Simulation summary

Formula & Space group & System & Method & Cell volume per atom [A^3/atom] & expt. \\
\hline
MgB2GeO6 & R-3 & - & DFT-LDA & 8.5 & - \\
monoclinic ScHOSe & P2$_{1}$/m, monoclinic & - & r²SCAN & 14.3 & - \\
tetragonal Nb$_{2}$Pt & I4/mcm, tetragonal & +1.6% isotropic strain within the (001) plane & r²SCAN & 18.1 & - \\
CaZrO3 & R3c & - & HSE & 13.2 & CaZrO3 (Pm-3m): volume 12.99 Å³/atom (diffraction) \\